Calculated properties

HSE06 predicts that Al2AsSb (space group P-4m2) (+1% axial strain in the [110] direction) has a theoretical direct band gap of 1.401 eV.
Experiment gives ZrN (Fm-3m) a C44 of 138 GPa (rock salt), a Poisson's ratio of 0.25 and a Debye temperature of 515 K (calorimetric, heat capacity). PBE predicts that cubic ZrN has a c44 of 119.4 GPa, a Poisson's ratio (Hill) of 0.249, a polycrystalline longitudinal sound velocity of 7.918 km/s, an aggregate shear-wave velocity VS of 4.577 km/s and a Debye temperature from elastic constants of 658.2 K.
r²SCAN predicts that YSc2InN4 (space group P4mm) (-1.5% biaxial strain in the (001) plane) has a volume per atom of 12.4 Å3/atom.
vdW-DF-cx predicts that Sn4ZrSe9Te (space group P3m1) has a density of states N(E) averaged over approximately EF ± 0.4 eV of 0.164 states/eV per atom.
PBEsol predicts that TlAlPAs (space group R3m) has a heat of formation of -0.12 eV per atom.
PBEsol gives WOS (space group Cmmm) (+2% axial strain in the [100] direction) a density of states N(E) averaged over approximately EF ± 0.2 eV of 0.324 states/eV per atom, an E(ε) − E(0) of 7.059 meV atom⁻¹ and a uniaxial stress (tension positive) of 8.283 GPa.
PBE gives calcium titanium oxide (CaTiO3) (space group P4mm) (remark: without LO-TO splitting) a highest phonon wavenumber at q = 0 (without LO–TO splitting) of 715 1/cm.
When Cs4CdNi3F12 (R-3m) is measured, the volume is 16.70 Å³/atom (diffraction). PBEsol predicts that cesium cadmium nickel fluoride (Cs4CdNi3F12) (space group R-3m) has a volume per atom of 16.4 Å3/atom.